Simulation summary

Within r2SCAN shifted to the HSE06 gap, Cd<sub>2</sub>TlF<sub>5</sub> in Cmcm, No. 63 is found to have an index of refraction for a-polarized light (589 nm) of 1.68, a refractive index n<sub>b</sub> at 589 nm of 1.70 and a refractive index along the c axis at 589 nm of 1.69.
NpAgNaSe<sub>3</sub> in Cmcm, No. 63 was studied in r2SCAN+rVV10 shifted to the HSE06 gap, where its index of refraction for a-polarized light (589 nm) equals 3.33, its refractive index n<sub>b</sub> at 589 nm equals 2.93 and its refractive index along the c axis at 589 nm equals 3.52.
Within r2SCAN shifted to the HSE06 gap, CuCaRb<sub>2</sub>F<sub>6</sub> in P4/mmm, No. 123 is found to have a refractive index perpendicular to the c axis at 589 nm of 1.46 and a refractive index along the c axis at 589 nm of 1.44.
NpPaO<sub>6</sub> in I4/mmm, No. 139 was studied in r2SCAN shifted to the HSE06 gap + spin-orbit coupling, where its refractive index perpendicular to the c axis at 589 nm equals 2.17 and its refractive index along the c axis at 589 nm equals 2.11.
Within r2SCAN+rVV10 shifted to the HSE06 gap, C<sub>14</sub>H<sub>12</sub>ClCoN<sub>11</sub> in P2<sub>1</sub>, No. 4 is found to have a n(589 nm) at 46° from c of 1.75, an index of refraction at 25° to the a-axis for a wavelength of 589 nm of 1.77 and a refractive index n<sub>b</sub> at 589 nm of 1.81.
Within r2SCAN shifted to the HSE06 gap + spin-orbit coupling, Bi<sub>2</sub>SrS<sub>4</sub> in R-3m, No. 166 is found to have a refractive index perpendicular to the c axis at 589 nm of 4.04 and a refractive index along the c axis at 589 nm of 3.34.
Al<sub>2</sub>SrSiO<sub>6</sub> in C2/c, No. 15 was studied in r2SCAN shifted to the HSE06 gap, where its index of refraction for 589 nm light polarized perpendicular to the bc-plane equals 1.61, its refractive index n<sub>b</sub> at 589 nm equals 1.62 and its refractive index along the c axis at 589 nm equals 1.65.
Within r2SCAN shifted to the HSE06 gap, Ag2PdO2 in Immm is found to have an index of refraction for a-polarized light (589 nm) of 3.35, a refractive index n<sub>b</sub> at 589 nm of 3.06 and a refractive index along the c axis at 589 nm of 3.35.
Ba2CuAmO6 in I4/mmm was studied in r2SCAN shifted to the HSE06 gap, where its refractive index perpendicular to the c axis at 589 nm equals 2.78 and its refractive index along the c axis at 589 nm equals 2.70.
Within r2SCAN+rVV10 shifted to the HSE06 gap, AlRb<sub>2</sub>CsSb<sub>2</sub> in Ibam, No. 72 is found to have an index of refraction for a-polarized light (589 nm) of 2.78, a refractive index n<sub>b</sub> at 589 nm of 2.69 and a refractive index along the c axis at 589 nm of 3.25.
Within r2SCAN+rVV10 shifted to the HSE06 gap, C<sub>10</sub>H<sub>6</sub>Ag<sub>2</sub>N<sub>10</sub>O<sub>6</sub> in C2/c, No. 15 is found to have a n(589 nm) at 40° from c of 1.94, an index of refraction at 26° to the a-axis for a wavelength of 589 nm of 2.35 and a refractive index n<sub>b</sub> at 589 nm of 2.41.
Experimentally, KBe2BO3F2 (R32) has a refractive index of 1.492 (at 400 nm, in the basal plane) and a refractive index of 1.41 (at 400 nm, along c). Within r2SCAN shifted to the HSE06 gap, KBe<sub>2</sub>BO<sub>3</sub>F<sub>2</sub> in R32, No. 155 is found to have a refractive index perpendicular to the c axis at 589 nm of 1.48 and a refractive index along the c axis at 589 nm of 1.44.
C<sub>4</sub>H<sub>8</sub>Cl<sub>4</sub>N<sub>3</sub>O<sub>2</sub>P<sub>3</sub> in Cc, No. 9 was studied in r2SCAN+rVV10 shifted to the HSE06 gap, where its index of refraction at 589 nm approximately perpendicular to the bc-plane equals 1.68, its refractive index n<sub>b</sub> at 589 nm equals 1.69 and its n(589 nm) at 7° from c equals 1.70.
Within r2SCAN+rVV10 shifted to the HSE06 gap, C<sub>18</sub>H<sub>10</sub>F<sub>6</sub> in P-1, No. 2 is found to have an index of refraction at 22° to the b-axis for a wavelength of 589 nm of 1.60, an index of refraction at 35° to the a-axis for a wavelength of 589 nm of 1.88 and a n(589 nm) at 51° from c of 4.83.
Within r2SCAN shifted to the HSE06 gap, Pr<sub>6</sub>N<sub>3</sub>S<sub>4</sub>Cl in Pnma, No. 62 is found to have an index of refraction for a-polarized light (589 nm) of 2.71, a refractive index n<sub>b</sub> at 589 nm of 2.77 and a refractive index along the c axis at 589 nm of 2.74.
Experimentally, BiB3O6 (C2) has a refractive index of 1.919 (single crystal, greatest principal value) and a refractive index of 1.7585 (single crystal, least principal value). Within r2SCAN shifted to the HSE06 gap, BiB<sub>3</sub>O<sub>6</sub> in Pca2<sub>1</sub>, No. 29 is found to have an index of refraction for a-polarized light (589 nm) of 2.03, a refractive index n<sub>b</sub> at 589 nm of 2.03 and a refractive index along the c axis at 589 nm of 2.05.